Calculated properties

| crystal | space group | case | theory | result | measured |
|---|---|---|---|---|---|
| Ge2P2Te | - | two-dimensional crystal, biaxial in-plane strain ε = +1.2% | PBEsol | strain energy E_s 3.169 meV/atom; average in-plane stress (tensile positive) 1.925 N/m | - |
| Mg2ZnCu3 | R-3m | - | SevenNet-0 (machine-learned potential) | formation energy from the elements -0.17 eV atom⁻¹ | - |
| elpasolite dicesium sodium yttrium hexachloride | - | - | WC | V/N 29.5 Å³ per atom | volume 30.97 Å³/atom (diffraction) |
| Ti3Mo3Al2C4 | P-3m1 | - | r2SCAN | V/N 12.3 Å³ per atom | - |